crystal; space group; system; functional; atomic volume [Å³ per atom]; observed
MgCo₆GaC₂; Fm3̄m; -3% uniaxial strain along [111]; GGA-PBEsol; 10.1; -
CdP2; Pna21; +1% biaxial strain in the (100) plane; HSE; 23.7; unstrained CdP2 (Pna21): volume = 23.07 Å³/atom (diffraction)
Mg₄HfAg₅; P4/mmm; -; TM; 17.9; -
PuOs₂Si₂; I4/mmm; -; GGA-PBEsol; 16.4; -